Calculated properties

| Crystal | Symmetry | System | Method | Remark | Calculated band gap [eV] | experimental value |
|---|---|---|---|---|---|---|
| Nowotny–Juza lithium zinc nitride | - | - | RPBE | - | 0.41 | band gap 1.91 eV (at an unstated temperature) |
| rutile nickel(II) fluoride | - | - | B3LYP | - | 5.64 | band gap 9.0 eV |
| thio-LISICON Li4GeS4 | - | - | RPBE | - | 2.58 | band gap 4.13 eV (orthorhombic) |
| pyrochlore Re2Cd2O7 | - | - | HSE06+D3 | - | 0.00 | band gap 0 eV (pyrochlore, a metal, no gap) |
| InRbS2 | C2/c, #15 | structure relaxed with r2SCAN+rVV10 | PBE0 | - | 3.96 | - |
| chalcopyrite-type zinc germanium phosphide | - | geometry optimized with r2SCAN | QSGW with the vertex | - | 2.08 | band gap 2.2 eV |
| 2H-gallium(II) sulfide | - | structure relaxed with r2SCAN+rVV10 | hybrid DFT (HSE06) | - | 2.35 | band gap 2.59 eV (beta polytype, hexagonal, 77 K) |
| cadmoindite (cadmium indium sulfide) | - | geometry optimized with r2SCAN | hybrid DFT (HSE06) | - | 2.21 | band gap 2.2 eV (spinel, 298 K, indirect) |
| Cd12Ge17B8O58 | P-4, #81 | - | HSEsol | - | 3.89 | Cd12Ge17B8O58 (phase not stated): band gap 4.27 eV (powder) |
| Ti5Sr2Ba3O15 | C2/m, #12 | - | B3LYP | - | 3.53 | Ba0.6Sr0.4TiO3 (alloy, Pm-3m): optical gap 3.1 eV (ceramic, UV-vis absorption) |
| Heusler SnTiRu2 | - | - | LAK | - | 0.29 | - |
| CASN | Cc, #9 | geometry optimized with r2SCAN | HSE06 with spin-orbit coupling | - | 4.73 | CaAlSiN3 (Cmc21): optical gap 5.3 eV (powder, absorption edge, approximate, diffuse reflection) |
| ZrCuCsS3 | Cmcm, #63 | - | DFT (r2SCAN) | - | 0.87 | band gap 1.42 eV (diffuse reflectance) |
| CsCl-type cesium iodide | - | - | AM05 | - | 3.78 | band gap 6.1 eV (CsCl type) |
| 6H-B phase of NiBa3Sb2O9 | - | - | r2SCAN0 | - | 3.90 | - |
| In2Li2SiS6 | Cc, #9 | geometry optimized with r2SCAN | CAM-B3LYP | - | 6.03 | band gap 3.61 eV |
| InNaSe2 | R-3m, #166 | - | r2SCANh | - | 2.02 | - |
| wolframite-type magnesium molybdate | P2/c, #13 | - | r2SCAN0 | - | 5.16 | MgMoO4 (C2/m): optical gap 4.97 eV (the energy at which the edge's Urbach tails converge, from 100 to 500 K, by optical absorption, on a single crystal) |
| CdSmCsSe3 | Cmcm, #63 | structure relaxed with r2SCAN+rVV10 | hybrid DFT (HSE06) | 4f levels left out | 3.04 | band gap 2.47 eV (single crystal, (010) face) |
| siderite (FeCO3) | R-3c | - | LAK | - | 1.20 | - |
| anatase TiO2 | I41/amd | - | HSE06+D3 | - | 3.70 | band gap 3.25 eV (anatase) |
| antimony selenoiodide | Pnma, #62 | structure relaxed with r2SCAN+rVV10 | DD-r2SCANH with spin-orbit coupling | - | 1.92 | band gap 1.7 eV (powder, diffuse reflectance) |
| InNaTe2 | I4/mcm, #140 | - | r2SCAN, corrected for spin-orbit coupling | - | 0.94 | - |
| cubic zirconium dioxide | Fm-3m, #225 | - | r2SCAN+D4 | - | 3.90 | band gap 5.8 eV (cubic fluorite, indirect) |
| spinel Cr2ZnSe4 | - | geometry optimized with r2SCAN | hybrid DFT (HSE06) | - | 1.17 | optical gap 1.28 eV (spinel, optical measurement) |
| ZnNa2Ge2S6 | Cc, #9 | geometry optimized with r2SCAN | evGW0 | - | 4.43 | band gap 3.25 eV |
| tetragonal lanthanum oxychloride | - | - | r2SCAN+D3 | - | 4.52 | - |
| LiCu3TiS4 | P-43m | - | HSEsol | - | 2.58 | band gap 2.23 eV (powder, diffuse reflectance) |
| InSmBa2Se5 | Cmc21, #36 | - | revPBE+D3 | 4f levels left out | 1.13 | - |
| α-bismuth(III) oxide | P21/c, #14 | - | r2SCAN0 | - | 4.56 | band gap 2.8 eV (approximate) |
| YNiSb | F-43m | on the r2SCAN structure | DD-RSH-CAM | without spin–orbit coupling, which may invert its bands | 0.19 | - |
| chalcopyrite silver indium selenide | - | - | DFT (r2SCAN) | - | 0.39 | band gap 1.24 eV (chalcopyrite) |